[HSE06] cubic Ca₂Sn [#225], under uniaxial strain of +2% in the [001] direction: calculated bandgap energy = 0.99 eV; vs experiment: unstrained Ca2Sn (PbCl2 type, Pnma): band gap = 0.9 eV
[PET-MAD-S 1.6 (machine-learned potential)] In₄NAs₂Bi [#156]: V/N = 26.9 Å3/atom
[RPA@r²SCAN] intermetallic Zr₂MoAg [#123]: enthalpy of formation = -0.06 eV per atom
[PBEsol] half-Heusler YNiBi: lattice constant a = 6.390 Å, crystal density = 9.078 g/cm3, avg. NN distance rNN = 2.767 Å, min. Ni–1NN distance = 2.767 Å, longest center-to-vertex distance in the Ni coordination polyhedron = 2.767 Å; vs experiment: a = 6.412 Å (polycrystal)
[LAK] intermetallic Cu₂Al₃ [#164]: V/N = 14.9 Å3/atom
[r²SCAN+rVV10] intermetallic NiMn [#166]: electronic density of states near the Fermi level (within about 0.2 eV) = 1.107 states/eV per atom, mean Fermi speed = 2.337 10⁵ m/s, spin polarization around the Fermi energy = -21.06 %, highest spin moment of any atom = 3.317 μB
[r2SCAN] magnesium zinc sulfide (MgZnS₂) [#122], at p = 4 GPa: lattice constant a = 5.444 Å, c-axis lattice parameter = 10.81 Å, crystal density = 3.189 g/cm3, avg. NN distance rNN = 2.329 Å, min. Zn–1NN distance = 2.306 Å, longest center-to-vertex distance in the Zn coordination polyhedron = 2.306 Å
[HSE06] intermetallic Ta₅Cr [#12]: lowest optical phonon frequency at Γ (imaginary shown as negative) = 95.17 cm-1